Computed values

DFT (PBEsol) predicts that a two-dimensional (2D) nanosheet of Mg<sub>2</sub>ZnCl<sub>6</sub> has an electron affinity χ of 3.01 eV.

DFT-LDA predicts that a NiCuAl(110) slab (space group #107) (d<sub>slab</sub> = 6.2 Å) (remark: doubtful: it includes the strain energy of another functional's geometry) has a specific surface energy of 1.99 J m⁻².

DFT (PBEsol) predicts that a C14 ScOs<sub>2</sub>(10-10) slab (d<sub>slab</sub> = 13.4 Å) has a specific surface energy of 2.73 J m⁻².

RPBE gives a C substitutional on N (next to 3 Al and 3 Sc) in ScInAlN<sub>3</sub> (space group #156) (on 1 of 12 sublattice sites) (remark: doubtful: it includes the strain energy of another functional's geometry) a ΔE<sub>sub</sub> of 3.23 eV.

r2SCAN meta-GGA gives a KLaHf<sub>2</sub>O<sub>6</sub>(100) slab (space group #121) (d<sub>slab</sub> = 5.7 Å) a specific surface energy of 1.14 J m⁻².

DFT (PBE) gives an InGaAlAs<sub>3</sub>(100) slab (space group #44) (d<sub>slab</sub> = 4.1 Å) a computed band gap of 1.53 eV.

DFT-LDA predicts that the (100) surface of Te5Se (space group C2) (11.8 Å film) has a specific surface energy of 0.59 J m⁻².

PET-MAD-S 1.6 (machine-learned potential) predicts that the neutral B vacancy in orthorhombic RuB<sub>2</sub> (supercell size: 24 atoms, chemical potential limit: B-rich) has a ΔE<sub>f</sub> of 1.58 eV.

DFT (PBEsol) predicts that a Mg substitutional on Al in A15 Nb<sub>3</sub>Al (space group #223) (12.5% Mg substitution) has a DOS near E<sub>F</sub> (about ±0.4 eV) of 1.260 states/eV per atom.

DFT (PBE) gives a LiGeSi(11-20) slab (space group #160) (d<sub>slab</sub> = 11.6 Å) a DOS near E<sub>F</sub> (about ±0.2 eV) of 0.327 states/eV per atom.

HSE06@PBE gives Mg4SnGeSi2N8 (space group P1) a computed band gap of 4.14 eV.

DFT (PBE) predicts that the neutral C vacancy in Na<sub>2</sub>PdC<sub>2</sub> (space group #164) (relative to the pure elements, supercell of 30 atoms) (remark: doubtful: it includes the strain energy of another functional's geometry) has a ΔE<sub>f</sub> of 3.18 eV.

PET-MAD-S 1.6 (machine-learned potential) gives MgCuAl<sub>2</sub> (space group #63) a heat of formation of -0.18 eV per atom. Experimentally, it has a formation enthalpy of -63.22 kJ/mol.

rev-vdW-DF2 gives Bi substituting for S (next to 3 Mo) in NbMoS4 (space group P-6m2) (25% Bi) a DOS near E<sub>F</sub> (about ±0.4 eV) of 0.650 states/eV per atom.

DFT-LDA predicts that a two-dimensional (2D) nanosheet of Sc<sub>2</sub>Se<sub>2</sub>Te (space group #160) (2-layer slab) (remark: doubtful) has an electron affinity χ of 5.46 eV.

r2SCAN meta-GGA predicts that a two-dimensional (2D) nanosheet of 3R-MoSe<sub>2</sub> (space group #160) (1 monolayer) has an electron affinity χ of 3.83 eV.

PET-OMAD-S (machine-learned potential) predicts that SnO2 (space group P3121) has a cell volume per atom of 16.5 Å³/atom. Experiment gives SnO2 (P42/mnm) a volume of 11.97 Å³/atom (diffraction).

PBE+D3(BJ) gives a CuPt-ordered GaAlAs<sub>2</sub>(11-20) slab (d<sub>slab</sub> = 12.2 Å) (remark: doubtful: it includes the strain energy of another functional's geometry) a specific surface energy of 0.94 J m⁻².

DFT (PBE) predicts that Pt<sub>2</sub>GeSi (space group #26) has a cell parameter a of 3.689 Å, a b-axis length of 6.097 Å, a c lattice constant of 5.745 Å, a crystallographic density D<sub>x</sub> of 12.62 g cm⁻³, an avg. NN distance r<sub>NN</sub> of 2.451 Å and a minimum interatomic distance of 2.406 Å.

PBE+D4 gives an InGaN<sub>2</sub>(11-20) slab (space group #156) (d<sub>slab</sub> = 5.0 Å) an E<sub>vac</sub> − E<sub>VBM</sub> of 5.25 eV.

PBE+D3(BJ) predicts that a two-dimensional (2D) nanosheet of NbMoReS<sub>6</sub> (space group #8) (3-layer slab) (remark: doubtful) has an electron affinity χ of 4.47 eV.

DFT (PBEsol) gives LiFeP (space group #129) a DOS near E<sub>F</sub> (about ±0.4 eV) of 0.517 states/eV per atom.

DFT (PBE) predicts that a LiGaAsI(11-20) slab (space group #160) (d<sub>slab</sub> = 6.2 Å) has a computed band gap of 0.91 eV.

WC predicts that N substituting for O (10-fold site) in HfZrO4 (space group P-4m2) (12.5% N) has a total magnetic moment per cell of 1 μB and a largest on-site spin moment of 0.540 μB.